Computed values

Al2InN3 (space group P-3m1) by DFT-PBEsol -> calculated smallest direct gap 2.646 eV
Li2TaNbO6 (space group Pmm2) by SevenNet-l3i5 (machine-learned potential) (remark: without LO-TO splitting) -> highest zone-center phonon frequency 849 cm-1
LuAgTa4O12 (space group P-1) by DFT-PBEsol (remark: doubtful) -> hole mass (harmonic mean over directions) 1.772 m_e
KScSn2O6 (space group Amm2) by DFT-r2SCAN -> density 5.219 g/cm³, mean distance to the nearest neighbour 2.094 Å, lattice constant a 8.048 Å, lattice constant b 5.641 Å, lattice constant c 5.851 Å, mean distance from the Sn site to its 6 nearest neighbours 2.049 Å
Sc3GaC (space group Pm-3m) by DFT-PBEsol -> volume 17 Å³/atom
CdTiO3 (space group R3c) by PBE0 -> calculated band gap 4.9 eV; vs measured: CdTiO3 (Pnma): band gap 2.8 eV (powder, diffuse reflectance)
SnGe3Si2N8 (space group Pm), +1.5% [001]/[010] shear strain by PBE+D3 -> mean electron effective mass 0.30 m_e
Ga7As3Sb4 (space group Cm) by DFT (LDA) (remark: doubtful: it includes the strain energy of another functional's geometry) -> formation energy -0.2 eV/atom
V2MoO8, sheet, -0.5% uniaxial strain along a shortest lattice vector by DFT-r2SCAN -> transverse strain in the plane 0.270 %
Cd4SSeTe2 (space group Pm) by DFT-PBEsol -> lattice constant a 7.208 Å, lattice constant b 4.401 Å, lattice constant c 7.620 Å, density 5.605 g/cm³, mean distance to the nearest neighbour 2.628 Å, β of the conventional cell 90.02 °
La3Pt3As4 (space group I-43d) by PET-MAD-S 1.6 (machine-learned potential) -> shear modulus (Hill average) 38.43 GPa, Young's modulus (Hill average) 101.2 GPa, elastic constant C11 143.6 GPa, elastic constant C12 66.04 GPa, elastic constant C44 38.22 GPa, Poisson's ratio (Hill average) 0.316
PtPb4 (space group P4/nbm), under an applied pressure of 1.5 GPa by DFT-PBEsol (remark: doubtful: the k-mesh, or the interpolation on it, may be too coarse) -> density of states within about 0.2 eV of the Fermi level 0.489 states/eV per atom
cubic InP (space group F-43m), +1.2% [110]/[001] shear strain by DFT-r2SCAN (remark: without LO-TO splitting) -> highest zone-center phonon frequency 297 cm-1; vs measured: unstrained InP (zinc blende, F-43m): highest zone-centre phonon 305 cm⁻¹ (single crystal, 300 K, Raman scattering)
MoNi (space group P4/mmm) by DFT-PBE -> elastic Debye temperature 423.3 K
InAlO3 (space group R3m) by DFT-PBE -> calculated band gap 2.0 eV
CsRbFCl (space group P4mm) by SevenNet-l3i5 (machine-learned potential) -> lowest optical phonon at the zone centre (negative if imaginary) 18.21 cm⁻¹